Calculated properties

LiScGe (space group P63mc, hexagonal) by SevenNet-l3i5 (machine-learned potential) (remark: doubtful) => atomic volume 17 A^3/atom
rock-salt calcium selenide, uniaxial ε_[001] = +3%, ε_⊥ = 0 by HSE06 => calculated electronic band gap 3.0 eV [experiment: unstrained CaSe (NaCl type, Fm-3m): band gap 3.85 eV (single crystal, 2 K, indirect, X conduction band to Γ valence band)]
PtZrGe (space group F-43m, cubic), +1% (111) biaxial strain by PBE => atomic volume 20 A^3/atom [experiment: unstrained PtZrGe (Pnma): volume 16.91 Å³/atom (295 K, diffraction)]
AlMo3 (space group P4/mmm) by PBEsol => atomic volume 15 A^3/atom
RbSnAs (space group P63mc), on the lattice of KSnAs by PBE0@PBE (remark: doubtful: the step to a band edge, which was taken from another method's bands, may not hold here) => calculated minimum direct band gap 1.221 eV
AlCaSiH (space group P3m1, trigonal), -2% (0001) biaxial strain by PBEsol+D3 => calculated electronic band gap 0.3 eV
B2 ruthenium aluminide (space group Pm-3m, cubic) by r2SCAN => atomic volume 13 A^3/atom [experiment: volume 13.39 Å³/atom (diffraction)]
YInN2 (space group R-3m) by r2SCAN => CBM effective mass 0.39 m0
ordered In0.5Al0.5P (space group P-4m2, tetragonal), +0.8% (100) biaxial strain by PBEsol => atomic volume 23 A^3/atom
GaYN2 (space group P3m1, trigonal) by HSE06@PBE => calculated minimum direct band gap 2.240 eV
AlRu4Si3 (space group Im-3m, cubic) by PBEsol => formation energy -0.7 eV atom⁻¹
Nb2WCN2 (space group P3m1) by PBEsol => softest optical mode frequency at q = 0 (negative if unstable) 155.4 cm⁻¹
lithium calcium silicate (space group I-42m, tetragonal) by MACE-MPA-0 (machine-learned potential) => atomic volume 11 A^3/atom [experiment: volume 10.33 Å³/atom (diffraction)]
wurtzite MgS (space group P63mc) by PET-OMat-S (machine-learned potential) => atomic volume 23 A^3/atom [experiment: MgS (Fm-3m): volume 17.61 Å³/atom (diffraction)]
wurtzite boron phosphide (space group P63mc, hexagonal), -2.4% (11-20) biaxial strain by PBEsol => longitudinal wave velocity of the polycrystalline aggregate 11.68 km/s, transverse elastic wave velocity in the polycrystal 7.402 km/s, Debye temperature Θ_D from the average sound velocity 1088 K [experiment: unstrained BP (F-43m): Debye temperature 985 K]
LiNi3H4 (space group Pm-3m) by PET-OMAD-S (machine-learned potential) => atomic volume 6 A^3/atom